Simulation summary

compound & symmetry & system & method & result & experiment \\
\hline
SiGe2N4 & P21/m & neutral Si vacancy (V_Si), 28-atom supercell & PBE+D3(BJ) & total magnetization of the cell 4 μB; max. atomic spin moment ms 0.350 μB & - \\
Pb2SSe & R-3m & - & r2SCAN meta-GGA & theoretical band-gap energy 0.54 eV & PbS0.5Se0.5 (alloy, Fm-3m): band gap = 0.33 eV (300 K) \\
TiNbGe2 & Cmmm & - & r2SCAN meta-GGA & theoretical band-gap energy 0.00 eV & - \\
HfZrN2 & P4/nmm & neutral Zr-on-Hf antisite, 32-atom cell & DFT (PBEsol) & mean density of states in a window of roughly ±0.4 eV centred on EF 0.304 states/eV per atom & - \\